First-principles data

rhombohedral KBr2Cl (R-3m, rhombohedral)
functional: r2SCANh
volume: 45.5 Å³ per atom

CuSiO3 (Pmma)
functional: rVV10
remark: not the ground state
lattice constant a: 8.700 Å
lattice constant b: 2.875 Å
lattice constant c: 4.713 Å
density: 3.934 g/cm³
mean distance to the nearest neighbour: 1.705 Å
mean distance from O to its nearest neighbour: 1.650 Å
experimental value: a = 8.774, b = 2.833, c = 4.636 Å (orthorhombic, CuGeO3 type, powder, standard setting, X-ray diffraction, on the paper's own axes)

tetragonal GaHf4P (I422, tetragonal)
functional: WC
energy of formation: -0.78 eV per atom

orthorhombic Ta2ZrTiN4 (Pmm2, orthorhombic)
functional: MACE-MPA-0 (machine-learned potential)
remark: without LO-TO splitting
top optical phonon: 658 cm⁻¹

rhombohedral SnGe2Si5 (R3m, rhombohedral)
functional: PBEsol
energy of formation: 0.08 eV per atom

tetragonal InCuSc2 (P4/mmm, tetragonal), pressure: 1 GPa
functional: r2SCAN-L
volume: 19.5 Å³ per atom

trigonal AlGaScN3 (P-3m1, trigonal)
functional: PBEsol
energy of formation: -1.14 eV per atom

tetragonal cesium tin bromide (I4/mcm, tetragonal)
functional: HISS
calculated band gap: 1.27 eV

inverse perovskite SnCa3O, uniaxial strain ∥ [111]: -3%
functional: PBEsol
calculated band gap: 0.00 eV

orthorhombic BiAgFr2Br3Cl3 (Fmm2, orthorhombic)
functional: PBEsol
remark: doubtful: the cell and its end members may not have kept one structure
energy of mixing from Fr2AgBiCl6 and Fr2AgBiBr6 in the Fm-3m structure: 4.323 meV/atom

cubic CdMg3Te4 (P-43m, cubic)
functional: LDA
volume: 32.6 Å³ per atom

weberite-type TaLa3O7, uniaxial strain ∥ [100]: -1%
functional: r2SCAN
lattice constant a: 11.09 Å
lattice constant b: 7.612 Å
lattice constant c: 7.806 Å
density: 7.155 g/cm³
mean distance to the nearest neighbour: 2.158 Å
shortest distance from Ta to its first shell of neighbours: 1.989 Å

orthorhombic CdCu2GeS2Se2 (Fmm2, orthorhombic)
functional: HISS
calculated band gap: 1.84 eV

tetragonal GaMn2AgSe4 (I-42m, tetragonal)
functional: HSE06
remark: not the ground state
mean electron mass: 0.13 electron masses

rhombohedral ScTlTe2 (R3m, rhombohedral)
functional: LDA
volume: 29.5 Å³ per atom

Ni3Sn (I4/mmm)
functional: MACE-MPA-0 (machine-learned potential)
volume: 13.0 Å³ per atom
experimental value: Ni3Sn (Fm-3m): volume 13.37 Å³/atom (diffraction)